Compound; Symmetry; System; Functional; Remark; Result; experimental value
vanadium tantalum carbide VTaC2; P4/mmm, No. 123; -; PBE; without LO-TO splitting; top zone-centre optical mode 673 cm^-1; -
indium gallium phosphide InGaP2; P3m1, No. 156; -; revTPSS; -; cell volume per atom 23 Å³ per atom; -
SnZn4SiO8; I-4, No. 82; -; rigid-ion Morse (force field); -; cell volume per atom 12 Å³ per atom; -
Hg5Se2Te3; R3m, No. 160; -; PBE; -; "ρ 7.436 g/cc; average nearest-neighbor distance ⟨dNN⟩ 2.791 Å; a-axis length 4.603 Å; cell parameter along the c axis 56.35 Å; average distance from the Hg site to its 4 nearest neighbors 2.820 Å"; -
Ti2Li4SiGeO10; P-4m2, No. 115; (001) in-plane biaxial strain of +3.6%; mBJ; -; calculated direct band gap 4.659 eV; -
Zn4SSe3; Cm; -; PBEsol; -; average distance from the Zn site to its 4 nearest neighbors 2.411 Å; -
strontium iridium oxide Sr2IrO4; I4/mmm, No. 139; at a pressure of 3 GPa; LDA; -; cell volume per atom 13 Å³ per atom; Sr2IrO4 (I41/acd) at ambient pressure: volume = 13.89 Å³/atom (diffraction)
PdPtSe2S2; -; freestanding sheet, uniaxial strain εxx = +1.5%, x ∥ shortest lattice vector; PW91; doubtful; IP 5.8 eV; -
Nb2RuPt intermetallic; P4/mmm, No. 123; -; PBEsol; -; heat of formation -0.4 eV/atom; -
Sn4Se5S3; Cm; -; LDA; doubtful: it includes the strain energy of another functional's geometry; heat of formation -0.4 eV/atom; -
Sn4GeSi3; Pmm2; -2.4% biaxial strain in the (010) plane; PBE; -; cell volume per atom 27 Å³ per atom; -
Ge5Si11; Pm, No. 6; (010) in-plane biaxial strain of +1%; PET-OMAD-S (machine-learned potential); -; "energy relative to the unstrained structure 2.309 meV atom⁻¹; mean in-plane stress (negative in compression) 1.734 GPa"; -
MoRu3 intermetallic; P6_3/mmc, No. 194; -; PBE; -; cell volume per atom 14 Å³ per atom; -
double perovskite WMgSr2O6; I4/m, No. 87; (001) in-plane biaxial strain of +1%; PBE; -; strain along the (001) plane normal -0.738 %; -
beryllium mercury zinc telluride BeHgZn2Te4; Pm, No. 6; (001) in-plane biaxial strain of +3%; PBEsol; -; "maximum first-shell Hg–neighbour separation r_max 2.808 Å; strain along the (001) plane normal -2.247 %"; -
barium aluminum zirconium oxide BaAl2ZrO6; P2_1/m, No. 11; -; PBE; doubtful: it includes the strain energy of another functional's geometry; heat of formation -2.9 eV/atom; -
Sr3O2Se; P-3m1, No. 164; constrained to the Sr3O2S lattice; GW (G0W0@LDA); -; calculated band-gap energy 2.8 eV; -
lithium lead iodide LiPbI3; Pm-3m, No. 221; -; r2SCAN; -; electron effective mass 0.18 m0; -
NiFe2 intermetallic; Fm-3m, No. 225; -; PBEsol; -; heat of formation 0.5 eV/atom; -
YEuSi4N7; P6_3mc, No. 186; -; PBE+U; -; "a-axis length 6.050 Å; cell parameter along the c axis 9.877 Å"; a = 6.012, c = 9.787 Å (powder X-ray diffraction)
lutetium aluminum oxide LuAlO3; R3c, No. 161; (0001) in-plane biaxial strain of +1.6%; LDA; -; electron effective mass 0.39 m0; -
vanadium ruthenium iridium oxide VRu2IrO8; Imm2, No. 44; at a pressure of 10 GPa; AM05+U; -; calculated band-gap energy 0.0 eV; -
LaTiO2S; P4/mmm; -; PBE; without LO-TO splitting; top zone-centre optical mode 437 cm^-1; -
alpha-MgCl2; -; at a pressure of 2 GPa; MACE-MPA-0+D3(BJ) (machine-learned potential); -; lowest zone-center optical phonon frequency (negative if imaginary) 163.3 cm^-1; -